| formula | symmetry | system | theory | result | observed |
|---|---|---|---|---|---|
| tetragonal Ba5Mn5O13 | P4/m | - | HSE | largest local spin magnetic moment μ_spin 3.455 Bohr magnetons | - |
| trigonal RaMnTeO6 | P312 | P = 6 GPa | GGA-PBEsol | largest local spin magnetic moment μ_spin 2.650 Bohr magnetons | - |
| RbCoO6Cl | P312 | - | TM | largest local spin magnetic moment μ_spin 0.572 Bohr magnetons | - |
| monoclinic Mg4MnCd3S4Te4 | Cm | uniaxial strain ε = +3% along [010] | TASK | largest local spin magnetic moment μ_spin 4.552 Bohr magnetons | - |
| Na2LiMnH6 | P-3m1 | - | HSE | largest local spin magnetic moment μ_spin 2.100 Bohr magnetons | - |
| tetragonal Ba2Fe2O5 | P4/mmm | FM configuration | r²SCAN | largest local spin magnetic moment μ_spin 3.639 Bohr magnetons | BaFeO2.5 (monoclinic vacancy-ordered perovskite, P21/c): ordered moment = 4.2 μB (for Fe, 300 K, neutron powder diffraction) |
| tetragonal Li2MnGeSe4 | I-42m | up-up-down spin configuration | GGA-PBEsol | largest local spin magnetic moment μ_spin 4.044 Bohr magnetons; ΔE vs. the calculation with initially parallel spins -16.24 meV per Mn atom | - |
| trigonal InZnVF6 | P312 | FM spin arrangement | GGA-PBEsol | largest local spin magnetic moment μ_spin 1.516 Bohr magnetons | - |